[TPSS] Mn2SeTe (R3m, #160) (remark: not the ground state; doubtful: it includes the strain energy of another functional's geometry): formation energy from the elements = -0.21 eV/atom
[PET-OMat-S (machine-learned potential)] AgCuS (Cmcm), at 15 GPa: volume per atom = 14.4 Å³ per atom [measured: AgCuS (Cmcm) at ambient pressure: volume = 18.00 Å³/atom (diffraction)]
[PET-MAD-S 1.6+D3(BJ) (machine-learned potential)] berndtite (S2Sn) (P-3m1, #164): lowest optical-branch frequency at the BZ center (negative for an imaginary mode) = 203.2 cm⁻¹
[PET-OMAD-S (machine-learned potential)] C3Si7 (R3m, #160): isotropic shear modulus μ (Hill approximation) = 64.43 GPa, Hill-averaged Young's modulus = 164.7 GPa, Poisson's ratio (Voigt–Reuss–Hill average) = 0.278, empirically predicted hardness HV = 9.729 GPa, longitudinal acoustic velocity (polycrystalline average) = 8.531 km s⁻¹, polycrystalline shear wave velocity = 4.731 km s⁻¹
[GGA-PBE] GeNi2Si (P21/m, #11): near-Fermi-level density of states (DOS, window half-width ≈ 0.2 eV) = 0.287 states/eV per atom
[PBE+D3(BJ)] Sb6TeSe5 (P3m1): volume per atom = 27.5 Å³ per atom
[PET-OMAD-S (machine-learned potential)] Hg8S7Se (P3m1, #156): incompressibility = 57 GPa
[GFN1-xTB (tight binding)] AlB3N4 (Pmm2, #25), at 8 GPa: volume per atom = 9.0 Å³ per atom
[GGA-PBE] CdS2Zn (R3m, #160): isotropic shear modulus μ (Hill approximation) = 23.03 GPa, Hill-averaged Young's modulus = 61.15 GPa, elastic modulus C11 = 92.58 GPa, elastic modulus C12 = 41.33 GPa, elastic modulus C13 = 38.73 GPa
[PET-MAD-S 1.6 (machine-learned potential)] Ba2HfSe6Ti (Pmm2, #25) (remark: without LO-TO splitting): maximum zone-center phonon frequency (no LO-TO splitting) = 262 cm⁻¹
[PET-MAD-S 1.6+D3(BJ) (machine-learned potential)] Ga5Al3S8 (P3m1): formation energy from the elements = -0.94 eV/atom
[HSE] Cd4Te3Se (P-43m), +0.5% biaxial strain in the (111) plane: calculated lowest direct bandgap = 1.002 eV